monoclinic niobium iodide (NbI₅) in P2₁/c, zirconium substituting for niobium, 12.5% Zr-doped by r²SCAN+D3(BJ) -> lattice constant a 10.73 Å, lattice constant b 6.412 Å, lattice constant c 14.16 Å, mean distance from the doped site to its 6 nearest neighbours 2.865 Å, change in volume per atom -0.874 %
TiNbSn4 in I4/mcm by r2SCAN meta-GGA -> lattice constant a 6.924 Å, lattice constant c 11.33 Å
monoclinic niobium oxide (Nb₂O₃) in C2/c, tantalum substituting for niobium, 12.5% Ta-doped by r2SCAN meta-GGA -> lattice constant a 9.342 Å, lattice constant b 5.235 Å, lattice constant c 5.178 Å, mean distance from the doped site to its 6 nearest neighbours 2.121 Å, change in volume per atom -0.008 %
hexagonal ScZrNi₄Al₂ intermetallic in P6̄m2 by r2SCAN meta-GGA -> lattice constant a 4.061 Å, lattice constant c 8.080 Å
orthorhombic Al₆Mn, germanium substituting for manganese, substitution level 1/6 by r2SCAN meta-GGA -> lattice constant a 7.501 Å, lattice constant b 6.541 Å, lattice constant c 8.697 Å, mean distance from the doped site to its 10 nearest neighbours 2.700 Å, change in volume per atom 1.989 %
monoclinic Sr₂CN₂ClBr in Cm, iodine substituting for chlorine, substitution level 1/6 by HSE06 hybrid DFT -> lattice constant a 9.835 Å, lattice constant b 4.328 Å, lattice constant c 7.556 Å, mean distance from the doped site to its 14 nearest neighbours 3.573 Å, change in volume per atom 1.954 %
cubic vanadium phosphide (V₃P) in Pm3̄n, selenium substituting for phosphorus, substitution level 1/8 by r2SCAN meta-GGA -> lattice constant a 4.611 Å, mean distance from the doped site to its 12 nearest neighbours 2.610 Å, change in volume per atom 0.741 %
Pt4Ni3Al2 in C2/m by r2SCAN meta-GGA -> lattice constant a 8.063 Å, lattice constant b 3.854 Å, lattice constant c 7.903 Å
L10 PtCo in P4/mmm, palladium substituting for platinum, substitution level 1/16 by DFT (PBEsol) -> lattice constant a 2.658 Å, lattice constant c 3.663 Å, mean distance from the doped site to its 12 nearest neighbours 2.636 Å, change in volume per atom -0.137 %
cubic niobium vanadium fluoride (NbVF₆) in Fm3̄m by r2SCAN meta-GGA (remark: not the ground state) -> lattice constant a 8.042 Å
L12 Pt₃Fe in Pm3̄m, silicon substituting for iron, substitution level 1/8 by DFT (PBEsol) (remark: not the ground state) -> lattice constant a 3.857 Å, mean distance from the doped site to its 12 nearest neighbours 2.728 Å, change in volume per atom 0.078 %
Sr2Pt2Al3 in C2/m by r2SCAN meta-GGA -> lattice constant a 11.47 Å, lattice constant b 4.185 Å, lattice constant c 7.550 Å, density 6.897 g/cm³, mean distance to the nearest neighbour 2.724 Å, β of the conventional cell 120.9 °
orthorhombic indium gallium aluminum antimonide (InGaAlSb₃) in Amm2, germanium substituting for aluminum, substitution level 1/4 by r2SCAN meta-GGA -> lattice constant a 17.03 Å, lattice constant b 5.840 Å, lattice constant c 6.111 Å, mean distance from the doped site to its 8 nearest neighbours 3.139 Å, change in volume per atom 0.548 %
rhombohedral potassium gold germanide (K₄Au₇Ge₂) in R3̄m by r2SCAN meta-GGA -> lattice constant a 6.508 Å, lattice constant c 28.04 Å [lab value: a = 6.411, c = 27.912 Å (diffraction)]
cubic ZnGaBi intermetallic in F4̄3m by r2SCAN meta-GGA -> lattice constant a 6.612 Å
cubic zirconium cobalt germanide (Zr₄Co₇Ge₆) in Im3̄m, manganese substituting for zirconium, 25% Mn-doped by r2SCAN meta-GGA -> lattice constant a 7.768 Å, mean distance from the doped site to its 12 nearest neighbours 2.735 Å, change in volume per atom -2.186 %
orthorhombic Sb2Se3 in Pnma by r²SCAN+D3(BJ) -> lattice constant a 12.00 Å, lattice constant b 3.984 Å, lattice constant c 11.55 Å [lab value: a = 11.68 Å (300 K, on the paper's own axes)]
K2CuP in Cmcm by r2SCAN meta-GGA -> lattice constant a 9.848 Å, lattice constant b 7.399 Å, lattice constant c 5.712 Å
Hf5RuZn4 in P4/mmm, Zr substituting for Hf (site 1 of 3), 1 in 20 by r2SCAN meta-GGA -> lattice constant a 3.261 Å, lattice constant c 16.48 Å, mean distance from the doped site to its 8 nearest neighbours 2.866 Å, change in volume per atom 0.199 %
trigonal titanium silicide (TiSi₂) in P3₂12, zirconium substituting for titanium, substitution level 1/9 by r2SCAN meta-GGA -> lattice constant a 4.746 Å, lattice constant c 6.600 Å, mean distance from the doped site to its 10 nearest neighbours 2.743 Å, change in volume per atom 2.238 %
Ni2Cu7 in P-31m by r2SCAN meta-GGA -> lattice constant a 4.341 Å, lattice constant c 6.151 Å
orthorhombic perovskite ZnGeO₃, silicon substituting for germanium, substitution level 1/8 by r2SCAN meta-GGA -> lattice constant a 5.054 Å, lattice constant b 7.275 Å, lattice constant c 4.969 Å, mean distance from the doped site to its 6 nearest neighbours 1.821 Å, change in volume per atom -1.365 %
tetragonal NbMnRu₂ intermetallic in P4/mmm by DFT (PBEsol) -> lattice constant a 4.232 Å, lattice constant c 3.181 Å
monoclinic SnGe₇Si₄ in Pm by r2SCAN meta-GGA -> lattice constant a 6.933 Å, lattice constant b 4.005 Å, lattice constant c 9.807 Å, β of the conventional cell 90.02 °
K3TaSeTe3 in R3m by HSE06 hybrid DFT -> lattice constant a 12.30 Å, lattice constant c 7.095 Å
Ag2BiAlS4 in Pmn21, Hg substituting for Ag, 1 in 8 by r2SCAN meta-GGA -> lattice constant a 8.955 Å, lattice constant b 6.703 Å, lattice constant c 6.420 Å, mean distance from the doped site to its 4 nearest neighbours 2.629 Å, change in volume per atom 0.822 %
rhombohedral copper nickel germanide (Cu₂Ni₃Ge₂) in R3̄m by r2SCAN meta-GGA -> lattice constant a 3.964 Å, lattice constant c 18.67 Å
tetragonal yttrium scandium antimonide (YSc₂Sb₃) in I4/mmm by r2SCAN meta-GGA -> lattice constant a 4.251 Å, lattice constant c 17.95 Å, density 5.571 g/cm³, mean distance to the nearest neighbour 2.947 Å, shortest distance between two atoms 2.923 Å
hexagonal scandium zinc telluride (Sc₆ZnTe₂) in P6̄2m by r2SCAN meta-GGA -> lattice constant a 7.764 Å, lattice constant c 3.844 Å
MnFe4Al3 in P4/mmm by DFT (PBEsol) -> lattice constant a 2.805 Å, lattice constant c 11.39 Å
CaY5Ru4 in P4/mmm by r2SCAN meta-GGA -> lattice constant a 3.424 Å, lattice constant c 19.61 Å, density 6.421 g/cm³, mean distance to the nearest neighbour 2.962 Å, shortest distance between two atoms 2.867 Å
orthorhombic Ga₂GeO₅ in Pnnm, beryllium substituting for gallium (6-fold site), substitution level 1/8 by r2SCAN meta-GGA -> lattice constant a 8.218 Å, lattice constant b 8.203 Å, lattice constant c 5.802 Å, change in volume per atom -0.639 %